Simulation summary

Within HSE06, BeZnSe2 [#33] is found to have a computed VBM–CBM gap of 3.7 eV.

Cs6Te2SeS [#143] (in the Fr6Te2SeS lattice) was studied in MN15-L, where its computed VBM–CBM gap equals 1.5 eV.

Within PBEsol, CaNb2O6 [#12] ((001) in-plane biaxial strain of +1%) is found to have a computed VBM–CBM gap of 3.6 eV.

cubic ZnS was studied in SCAN, where its computed VBM–CBM gap equals 2.7 eV. Experimentally, it has a band gap of 3.7 eV (zincblende, 300 K).

Within LDA+SOC, ZnCd3Te4 [#160] is found to have a computed VBM–CBM gap of 0.2 eV.

In5AlAs6 [#156] was studied in HSE06, where its computed VBM–CBM gap equals 0.7 eV.

Ge11Si5 [#156] was studied in HSE06, where its computed VBM–CBM gap equals 0.7 eV.

AgZn2InSe4 [I-42m] was studied in HSE06, where its computed VBM–CBM gap equals 1.5 eV.

HfTiO4 [#141] was studied in r2SCAN0, where its computed VBM–CBM gap equals 6.4 eV. Experiment gives HfTiO4 (orthorhombic, Pbcn) an optical gap of 3.42 eV (film, annealed, indirect allowed transition, XPS Hf:Ti 0.38:0.62, optical absorption).

Within vdW-DF-cx, HRhS2 [#31] is found to have a computed VBM–CBM gap of 0.3 eV.

Within r2SCAN, GaAl2PAs2 [Immm] is found to have a computed VBM–CBM gap of 0.0 eV.

Within MS2, Ir5Cd [P4/mmm] (on the lattice of Pt5Cd) is found to have a computed VBM–CBM gap of 0.0 eV.

Within DD-RSH-CAM, TeSO6 [#148] is found to have a computed VBM–CBM gap of 4.1 eV.

Within HISS, Mg4NiRh [#65] ((010) in-plane biaxial strain of -2%) is found to have a computed VBM–CBM gap of 0.0 eV.

cubic BaSi2 ((001) in-plane biaxial strain of +2.4%) was studied in PBEsol+D3(BJ)-ATM+SOC, where its computed VBM–CBM gap equals 0.0 eV. As measured, unstrained BaSi2 (orthorhombic, BaSi2 type, Pnma) has a band gap of 1.3 eV (300 K, indirect; one of two listed values).

Within MGGAC, KNaTeBr6 [#149] (uniaxial strain ∥ [11-20]: +1%, transverse dimensions constant) is found to have a computed VBM–CBM gap of 3.1 eV.

LiSrCuF6 [#149] was studied in HSE06, where its computed VBM–CBM gap equals 4.2 eV.

Within TASK, alpha-V2O5 (shear strain of +0.75% between the [010] and [100] directions) is found to have a computed VBM–CBM gap of 2.5 eV. As measured, unstrained V2O5 (orthorhombic alpha-V2O5, Pmmn) has an optical gap of 2.47 eV (powder, UV-Vis absorption).

Rb2Na2SeTe [#99] was studied in PBEsol, where its computed VBM–CBM gap equals 1.8 eV.

Within HSE06, NaBeAs [#194] is found to have a computed VBM–CBM gap of 1.9 eV.

SrNiCuZn [R3m] was studied in HSE06, where its computed VBM–CBM gap equals 0.0 eV.

Within GW (G₀W₀@r2SCAN), BaSrCa2O8 [C2/m] is found to have a computed VBM–CBM gap of 5.3 eV.

Within HSE06, RaHfO3 [#221] is found to have a computed VBM–CBM gap of 5.2 eV.

Within LDA, In2AlPSb2 [#156] is found to have a computed VBM–CBM gap of 0.0 eV.